Computed values

DFT-PBEsol predicts that Ni2VGe in No. 11 has an average volume per atom of 11.9 Å³ per atom.
SevenNet-l3i5 (machine-learned potential) predicts that ordered Na0.25Li0.75O in No. 12 has an average volume per atom of 10.3 Å³ per atom.
DFT-PBEsol gives δ-titanium hydride an average volume per atom of 7.0 Å³ per atom. Measurements on it find a volume of 7.42 Å³/atom (diffraction).
N12 gives Sn2SiGe4C in No. 6 an average volume per atom of 21.8 Å³ per atom.
PET-OMat-S+D3(BJ) (machine-learned potential) gives 2H-MoSSe in No. 186 an average volume per atom of 18.5 Å³ per atom.
DFT-PBEsol gives GaSrP in No. 62 an average volume per atom of 23.5 Å³ per atom.
PET-OMat-S (machine-learned potential) gives SnCu3 in No. 221 an average volume per atom of 14.5 Å³ per atom. Experiment gives SnCu3 (Cmcm) a volume of 14.29 Å³/atom (293 K, diffraction).
WC predicts that HfS2 in Fd-3m has an average volume per atom of 22.3 Å³ per atom.
MACE-MPA-0 (machine-learned potential) gives PtIr8 in No. 139 an average volume per atom of 14.4 Å³ per atom.
MACE-MPA-0 (machine-learned potential) predicts that Zr8Cr2FePt in C222 has an average volume per atom of 19.7 Å³ per atom.
HSE12s predicts that Sr2BaTeS2 in No. 9 has an average volume per atom of 32.7 Å³ per atom.
r2SCAN+D3(BJ) predicts that ordered Hg0.5Zn0.5O in No. 166 has an average volume per atom of 13.3 Å³ per atom.
hybrid DFT (HSE06) gives Al15Ag2NiTi3 in No. 8 an average volume per atom of 16.1 Å³ per atom.
DFT-PBEsol predicts that SnNa2I2Cl2 in No. 65 has an average volume per atom of 31.4 Å³ per atom.
r2SCAN+D3(BJ) gives ordered Zr0.25Ti0.75SSe in No. 8 an average volume per atom of 21.7 Å³ per atom.
DFT-PBEsol predicts that Ni2Fe2Mn in No. 166 has an average volume per atom of 10.8 Å³ per atom.
PET-MAD-S 1.6 (machine-learned potential) predicts that SrAgCu2Sb2 in P-3m1 has an average volume per atom of 22.1 Å³ per atom.
DFT (r2SCAN) gives HgCu2SiS2Se2 in No. 42 an average volume per atom of 20.8 Å³ per atom.
DFT-PBEsol gives CuCo3Pt2Ti2 in No. 6 an average volume per atom of 12.7 Å³ per atom.
r2SCAN+SOC gives SnSrS2F in No. 129 an average volume per atom of 21.5 Å³ per atom.
rMS-RPBEl predicts that MnTiHfBa3O9 in No. 156 has an average volume per atom of 13.2 Å³ per atom.
PET-MAD-S 1.6 (machine-learned potential) predicts that calcium hexafluorotitanate (CaTiF6) in No. 12 has an average volume per atom of 17.5 Å³ per atom. When CaTiF6 (R-3m) is measured, the volume is 16.99 Å³/atom (diffraction).
DFT-PBEsol gives AgPt6Zr in No. 123 an average volume per atom of 15.6 Å³ per atom.
DFT (r2SCAN) gives ordered BaZn2Si0.5Ge1.5O7 in No. 6 an average volume per atom of 14.9 Å³ per atom.